DFT results

Mg₂NiWO₆ (space group No. 146) by r²SCAN+U shifted to the HSE06 gap -> static index of refraction (electronic only) 2.10, ε∞ 4.40, RI at 589 nm 2.17, birefringence Δn at long wavelengths 0.002, optical birefringence at 589 nm 0.005, constringence 21
NaBiWO₄(SeO₄) (space group No. 82) by r²SCAN shifted to the HSE06 gap with spin–orbit coupling -> static index of refraction (electronic only) 2.07, ε∞ 4.29, RI at 589 nm 2.13, birefringence Δn at long wavelengths 0.008, optical birefringence at 589 nm 0.010, constringence 25
C₁₉H₁₅ClN₄O (space group No. 9) by r²SCAN+rVV10 shifted to the HSE06 gap -> static index of refraction (electronic only) 1.86, ε∞ 3.47, RI at 589 nm 1.95, birefringence Δn at long wavelengths 0.208, optical birefringence at 589 nm 0.252, constringence 12
CuCrSbO6 (space group P42nm) by r²SCAN+U shifted to the HSE06 gap -> static index of refraction (electronic only) 2.74, ε∞ 7.53, RI at 589 nm 3.12, birefringence Δn at long wavelengths 0.043, optical birefringence at 589 nm 0.225, E_onset (direct absorption, α = 1/μm) 1.67 eV
RbCeCoF₆ (space group No. 74) by r²SCAN+U shifted to the HSE06 gap -> static index of refraction (electronic only) 1.48, ε∞ 2.18, RI at 589 nm 1.48, birefringence Δn at long wavelengths 0.010, optical birefringence at 589 nm 0.010, constringence 86
Ag₄SiSe₄ (space group No. 8) by r²SCAN shifted to the HSE06 gap -> static index of refraction (electronic only) 2.93, ε∞ 8.60, RI at 589 nm 3.68, birefringence Δn at long wavelengths 0.308, optical birefringence at 589 nm 0.764, E_onset (direct absorption, α = 1/μm) 1.60 eV
AgP₃O₉ (space group No. 20) by r²SCAN shifted to the HSE06 gap -> static index of refraction (electronic only) 2.69, ε∞ 7.21, RI at 589 nm 1.64, birefringence Δn at long wavelengths 0.198, optical birefringence at 589 nm 1.860, E_onset (direct absorption, α = 1/μm) 1.62 eV
NaLiCu₂F₈ (space group No. 97) by r²SCAN shifted to the HSE06 gap -> static index of refraction (electronic only) 1.66, ε∞ 2.75, RI at 589 nm 1.70, birefringence Δn at long wavelengths 0.148, optical birefringence at 589 nm 0.166, constringence 20
Na₃AcBi₂S₆ (space group No. 12) by r²SCAN+rVV10 shifted to the HSE06 gap -> static index of refraction (electronic only) 2.62, ε∞ 6.88, RI at 589 nm 2.85, birefringence Δn at long wavelengths 0.151, optical birefringence at 589 nm 0.199, constringence 9.0
Cd₃(TeO₃)₂Br₂ (space group No. 12) by r²SCAN+rVV10 shifted to the HSE06 gap -> static index of refraction (electronic only) 2.00, ε∞ 4.01, RI at 589 nm 2.06, birefringence Δn at long wavelengths 0.090, optical birefringence at 589 nm 0.097, constringence 23
PbAc₂MgO₆ (space group No. 14) by r²SCAN shifted to the HSE06 gap -> static index of refraction (electronic only) 2.07, ε∞ 4.29, RI at 589 nm 2.12, birefringence Δn at long wavelengths 0.023, optical birefringence at 589 nm 0.025, constringence 26
BaNbO(IO₃)₅ (space group No. 9) by r²SCAN shifted to the HSE06 gap -> static index of refraction (electronic only) 2.03, ε∞ 4.11, RI at 589 nm 2.08, birefringence Δn at long wavelengths 0.031, optical birefringence at 589 nm 0.036, constringence 25
Pb₂PtNpO₆ (space group No. 12) by r²SCAN shifted to the HSE06 gap -> static index of refraction (electronic only) 2.61, ε∞ 6.83, RI at 589 nm 2.84, birefringence Δn at long wavelengths 0.080, optical birefringence at 589 nm 0.141, E_onset (direct absorption, α = 1/μm) 2.48 eV
Na₂LaBiS₄ (space group No. 10) by r²SCAN shifted to the HSE06 gap with spin–orbit coupling -> static index of refraction (electronic only) 2.61, ε∞ 6.80, RI at 589 nm 2.93, birefringence Δn at long wavelengths 0.210, optical birefringence at 589 nm 0.330, E_onset (direct absorption, α = 1/μm) 2.43 eV
cubic Mn₃B₇O₁₃I boracite by r²SCAN+U shifted to the HSE06 gap -> static index of refraction (electronic only) 1.82, ε∞ 3.31, RI at 589 nm 1.84, constringence 49, E_onset (direct absorption, α = 1/μm) 5.52 eV, theoretical absorption edge offset above Eg 0.06 eV
BiSb₃Te₆ (space group No. 8) by r²SCAN+rVV10 shifted to the HSE06 gap -> static index of refraction (electronic only) 5.82, ε∞ 33.9, RI at 589 nm 6.21, birefringence Δn at long wavelengths 0.470, optical birefringence at 589 nm 2.164, E_onset (direct absorption, α = 1/μm) 0.71 eV
FrSmO2 (space group R-3m) by r²SCAN shifted to the HSE06 gap -> static index of refraction (electronic only) 1.97, ε∞ 3.90, RI at 589 nm 2.01, birefringence Δn at long wavelengths 0.075, optical birefringence at 589 nm 0.077, constringence 34
Ba₂VBr₆ (space group No. 14) by r²SCAN+U+rVV10 shifted to the HSE06 gap -> static index of refraction (electronic only) 1.87, ε∞ 3.50, RI at 589 nm 1.91, birefringence Δn at long wavelengths 0.018, optical birefringence at 589 nm 0.019, constringence 35
Sr₈AuSb₅ (space group No. 82) by r²SCAN+rVV10 shifted to the HSE06 gap -> static index of refraction (electronic only) 3.18, ε∞ 10.1, RI at 589 nm 3.66, birefringence Δn at long wavelengths 0.124, optical birefringence at 589 nm 0.071, E_onset (direct absorption, α = 1/μm) 1.40 eV
Mg(ClO2)2·6H2O (space group P42/nmc) by r²SCAN+rVV10 shifted to the HSE06 gap -> static index of refraction (electronic only) 1.50, ε∞ 2.24, RI at 589 nm 1.51, birefringence Δn at long wavelengths 0.038, optical birefringence at 589 nm 0.041, constringence 58
Sr₂InTaO₆ (space group No. 87) by r²SCAN shifted to the HSE06 gap -> static index of refraction (electronic only) 1.97, ε∞ 3.87, RI at 589 nm 2.00, birefringence Δn at long wavelengths 0.016, optical birefringence at 589 nm 0.017, constringence 40
C₄H₈N₁₆O₂ (space group No. 2) by r²SCAN+rVV10 shifted to the HSE06 gap -> static index of refraction (electronic only) 1.95, ε∞ 3.79, RI at 589 nm 2.25, birefringence Δn at long wavelengths 0.728, optical birefringence at 589 nm 1.369, E_onset (direct absorption, α = 1/μm) 2.52 eV
Cs₄YAc₃O₈ (space group No. 166) by r²SCAN shifted to the HSE06 gap -> static index of refraction (electronic only) 1.89, ε∞ 3.59, RI at 589 nm 1.93, birefringence Δn at long wavelengths 0.045, optical birefringence at 589 nm 0.049, constringence 35
Cs₃Np₂OCl₁₀ (space group No. 139) by r²SCAN+rVV10 shifted to the HSE06 gap -> static index of refraction (electronic only) 2.00, ε∞ 4.01, RI at 589 nm 1.79, birefringence Δn at long wavelengths 0.611, optical birefringence at 589 nm 0.267, E_onset (direct absorption, α = 1/μm) 1.13 eV
CeSe₂S (space group No. 11) by r²SCAN+rVV10 shifted to the HSE06 gap -> static index of refraction (electronic only) 3.03, ε∞ 9.16, RI at 589 nm 3.47, birefringence Δn at long wavelengths 0.292, optical birefringence at 589 nm 0.578, E_onset (direct absorption, α = 1/μm) 1.57 eV
NaNiIrF₆ (space group No. 163) by r²SCAN+U shifted to the HSE06 gap -> static index of refraction (electronic only) 1.56, ε∞ 2.44, RI at 589 nm 1.58, birefringence Δn at long wavelengths 0.051, optical birefringence at 589 nm 0.055, constringence 61
C₇H₇NO₃ (space group No. 2) by r²SCAN+rVV10 shifted to the HSE06 gap -> static index of refraction (electronic only) 1.77, ε∞ 3.12, RI at 589 nm 1.84, birefringence Δn at long wavelengths 0.514, optical birefringence at 589 nm 0.638, constringence 12
MgAl₂O₄ (magnesium aluminate) (space group No. 156) by r²SCAN shifted to the HSE06 gap -> static index of refraction (electronic only) 1.67, ε∞ 2.79, RI at 589 nm 1.68, birefringence Δn at long wavelengths 0.000, optical birefringence at 589 nm 0.000, constringence 78; vs experiment: MgAl2O4 (Fd-3m): electronic permittivity = 2.77 (300 K, infrared reflectance); MgAl2O4 (spinel, Fd-3m): refractive index = 1.719 (at 589 nm, artificial)
Ca₃AsN (space group No. 221) by r²SCAN shifted to the HSE06 gap -> static index of refraction (electronic only) 2.70, ε∞ 7.30, RI at 589 nm 3.05, E_onset (direct absorption, α = 1/μm) 1.53 eV, theoretical absorption edge offset above Eg 0.04 eV, E_onset (direct absorption, α = 10/μm) 2.55 eV
YVO2(SeO3)2 (space group Aem2) by r²SCAN shifted to the HSE06 gap -> static index of refraction (electronic only) 2.12, ε∞ 4.51, RI at 589 nm 2.23, birefringence Δn at long wavelengths 0.329, optical birefringence at 589 nm 0.452, E_onset (direct absorption, α = 1/μm) 3.06 eV
Pt(SO₄)₂ (platinum(IV) sulfate) (space group No. 14) by r²SCAN+rVV10 shifted to the HSE06 gap -> static index of refraction (electronic only) 2.85, ε∞ 8.12, RI at 589 nm 1.78, birefringence Δn at long wavelengths 0.701, optical birefringence at 589 nm 0.978, E_onset (direct absorption, α = 1/μm) 0.94 eV
K₃YBi₂Te₆ (space group No. 12) by r²SCAN shifted to the HSE06 gap with spin–orbit coupling -> static index of refraction (electronic only) 3.17, ε∞ 10.1, RI at 589 nm 3.35, birefringence Δn at long wavelengths 0.471, optical birefringence at 589 nm 0.095, E_onset (direct absorption, α = 1/μm) 1.70 eV